r²SCAN+D3(BJ) run on MgSnO₃ [#63] finished: average volume per atom = 10.7 Å³ per atom
rVV10 run on NiAl2S4 [C2/m] finished: average volume per atom = 19.8 Å³ per atom
PBEsol run on Sc₃In₂Al₂N₇ [#166] finished: average volume per atom = 10.7 Å³ per atom
r2SCAN run on Hg₅SeTe₄ [#82] finished: average volume per atom = 34.2 Å³ per atom
vdW-DF-cx run on SrPdCd₄ [#187] finished: average volume per atom = 22.9 Å³ per atom
PET-OMAD-S (machine-learned potential) run on Ga₃N₂As [#119] finished: average volume per atom = 14.5 Å³ per atom
PET-MAD-S 1.6 (machine-learned potential) run on TiZn₅ [#65] finished: average volume per atom = 14.5 Å³ per atom
PBEsol run on TiWCu [#129] finished: average volume per atom = 14.3 Å³ per atom
r2SCAN run on BeZn4Se4Te [Cm] finished: average volume per atom = 22.6 Å³ per atom
r2SCAN run on TiIrCuAl₆ [#99] finished: average volume per atom = 17.4 Å³ per atom
PET-OMat-S (machine-learned potential) run on TbAgTe₂ [#113], at 1 GPa finished: average volume per atom = 29.3 Å³ per atom
BEEF-vdW run on Cd₂Pb₂SeTe₃ [#156] finished: average volume per atom = 41.2 Å³ per atom
r²SCAN+D3(BJ) run on BiSbSe₂Te [#11], at 3 GPa finished: average volume per atom = 27.9 Å³ per atom
PET-OMAD-S+D3(BJ) (machine-learned potential) run on BeZn₄SeTe₄ [#44], +0.75% biaxial strain in the (001) plane finished: average volume per atom = 24.8 Å³ per atom
rev-vdW-DF2 run on PbCd₂S₃ [#44] finished: average volume per atom = 29.0 Å³ per atom
SevenNet-l3i5 (machine-learned potential) run on AuAsO₂ [#11], +1.6% biaxial strain in the (001) plane (remark: doubtful: it relaxed to a cell whose proportions differ from the given one's by over 8%) finished: average volume per atom = 16.7 Å³ per atom
HSE06 run on Pb5S3Se2 [R-3m] finished: average volume per atom = 27.7 Å³ per atom
PBEsol run on Ca2SnGeSe4 [P2/m] finished: average volume per atom = 25.1 Å³ per atom
rSCAN run on Rb₂NaP [#194] finished: average volume per atom = 33.8 Å³ per atom
PET-OMat-S (machine-learned potential) run on CsGdS₂ [#194] finished: average volume per atom = 30.1 Å³ per atom; vs experiment: volume = 29.35 Å³/atom (293 K, diffraction)
PBEsol run on Mg₂STe [#156], +0.75% biaxial strain in the (0001) plane finished: average volume per atom = 27.7 Å³ per atom
SevenNet-0 (machine-learned potential) run on Nb3W3Mo3MnFe2 [Imm2] finished: average volume per atom = 15.3 Å³ per atom
LDA run on ZnSe [#160] finished: average volume per atom = 21.8 Å³ per atom; vs experiment: ZnSe (F-43m): volume = 22.55 Å³/atom (diffraction)
PBEsol run on body-centered cubic Nb, -2% biaxial strain in the (001) plane finished: average volume per atom = 17.1 Å³ per atom; vs experiment: unstrained Nb (Im-3m): volume = 17.98 Å³/atom (diffraction)